DFT results

HSE06+D3 gives Sc3BO6 [Cmc2_1, no. 36] an energy of formation of -3.48 eV per atom.
r2SCAN+rVV10 gives C2N2Se [Cmce] a net moment of 0.00 μB per atom.
r2SCAN+rVV10 predicts that Cs2BeF4 [Pnma, no. 62] has a net moment of 0.00 μB per atom.
r2SCAN meta-GGA predicts that W15Mo16Rh [F-43m, no. 216] has a net moment of 0.00 μB per atom.
r2SCAN+rVV10 predicts that Rb3Au3Bi2 [R-3m, no. 166] has a shear modulus of 9 GPa and a Young's modulus of 25 GPa.
HSE06 hybrid DFT predicts that InAl2N3 [Cmc21] has a scattering efficiency of the strongest Raman line above 50 cm⁻¹ in HSE06 of 92.3 10⁻⁹ per cm and steradian, a scattering efficiency of all the Raman lines above 50 cm⁻¹, longitudinal ones aside, in HSE06 of 424.7 10⁻⁹ per cm and steradian, a share of the strongest Raman line in the spectrum's area, in HSE06 of 22 % and a highest vibration at Γ, without the longitudinal shift, in HSE06 of 728 cm⁻¹.
HSE06 hybrid DFT predicts that HgZn4S5 [R3m, no. 160] (remark: or more) has a hole mass in HSE06, in the heaviest direction of 50 mₑ.
Experiment gives CoO (Fm-3m) an ordered moment of 3.8 μB (rock salt, for Co). r2SCAN meta-GGA predicts that rock-salt CoO [Fm-3m, no. 225] has a largest atomic moment of 2.51 μB and a magnetisation of 0.00 T.
In experiments on CrB2 (P6/mmm), the band gap is 0 eV (a metal, no gap). GGA-PBEsol predicts that AlB2-type CrB2 has a calculated band gap of 0.00 eV.
r2SCAN meta-GGA gives Ta24Mo24C24F [P2/m, no. 10] (spin-paired calculation) a volume of 13.1 Å³ per atom.
HSE06 hybrid DFT gives CaCdSeS [P3m1, no. 156] a calculated band gap of 1.68 eV.
r2SCAN meta-GGA predicts that TlZn3GaO6 [R3m] has a net moment of 0.00 μB per atom.
r2SCAN meta-GGA predicts that Zn(NO3)2 [Pa-3, no. 205] has a density of 3.00 g/cm³, an energy above competing phases of 6 meV/atom and a cohesive energy of 3.70 eV/atom.
r2SCAN meta-GGA predicts that Ag2InAlTe4 [I-4] has a volume of 32.4 Å³ per atom.
r2SCAN meta-GGA gives Rb16SrHg7F32 [P4/mmm, no. 123] a volume of 20.8 Å³ per atom.
r2SCAN meta-GGA predicts that TaNi [R-3m, no. 166] has an energy of formation of -0.26 eV per atom.
the study of a defect (r2SCAN+rVV10, against HSE06's band edges) gives an interstitial Cu atom in MgZnSn2As4 [I-4, no. 82] a defect's formation energy in mid-gap, under the growth that favours it of 0.95 eV and an interstitial's formation energy in mid-gap, from its element of 0.95 eV.
r2SCAN meta-GGA gives the (102) face of Ag16Ga7SbB8S32 [I-4, no. 82] a surface energy of 0.34 J/m².
r2SCAN meta-GGA predicts that the (103) surface of SmZn2Ga2 [I4/mmm] (remark: on (103), C next to Sm, H to Ga and Sm) has a barrier to splitting adsorbed CH4 in r2SCAN of 1.58 eV, a barrier to splitting gaseous CH4 in r2SCAN of 1.419 eV and a transition-state energy for splitting CH4 in r2SCAN of 1.42 eV.
r2SCAN+DMFT at 600 K with a fixed double counting, paramagnetic gives ScCoGe2 [Pbam, no. 55] (double counting: fixed, kelvin: 600) a paramagnet's gap by DMFT of 0.0 eV, a mass enhancement by DMFT of 1.28, an electronic heat capacity coefficient γ by DMFT, per formula unit of 6.0 mJ/(mol K²), a paramagnet's largest lasting local moment along one axis by DMFT of 0.21 μB and a largest instantaneous local moment along one axis by DMFT of 1.40 μB.
r2SCAN+D4 predicts that VS2I2 [P-1] has a net moment of 0.00 μB per atom.
the study of adsorption in HSE06+D4 (starting from r2SCAN's structures) predicts that the (10-14) face of La2MgGeO6 [R-3, no. 148] has an adsorption energy of OH by HSE06+D4 of 1.18 eV.
DFT-LDA gives FeB-type ZrGe a bulk modulus of 144 GPa.
r2SCAN meta-GGA gives PbGa4O7 [Pmn21] a bulk modulus of 39 GPa.
r2SCAN+rVV10 predicts that the (001) face of Li8NbO6 [P-1, no. 2] has an ionization potential of 3.38 eV.
r2SCAN+U predicts that Ba8LuCr7F40 [P1, no. 1] has a volume of 14.2 Å³ per atom.
r2SCAN meta-GGA predicts that the (110) surface of Mg2CdSeS2 [Cmc21] has a surface energy of 0.50 J/m².
r2SCAN meta-GGA gives Er4SiTe3 [Cmmm] a shear modulus of 41 GPa and a Young's modulus of 102 GPa.
r2SCAN, against HSE06's band edges gives Al on Si's site in KSi2P3 [C2/c] a defect's donor level, below the conduction-band bottom of 1.36 eV, a defect's acceptor level, above the valence-band top of 0.33 eV and a defect's deepest level, from the nearer band edge of 0.33 eV.
r2SCAN+rVV10 predicts that ScCuGe [P-62m, no. 189] has a calculated band gap of 0.00 eV.
Measurements on KCdB3O6 (C2/c) find a volume of 12.95 Å³/atom (298 K, diffraction). r2SCAN meta-GGA predicts that KCdB3O6 [C2/c, no. 15] has a volume of 13.0 Å³ per atom.
HSE06 hybrid DFT gives Bi2SeS2 [R-3m, no. 166] a calculated least direct gap of 1.88 eV, a calculated band gap with spin-orbit coupling of 0.94 eV, a density of 6.22 g/cm³ and an energy above competing phases of 35 meV/atom.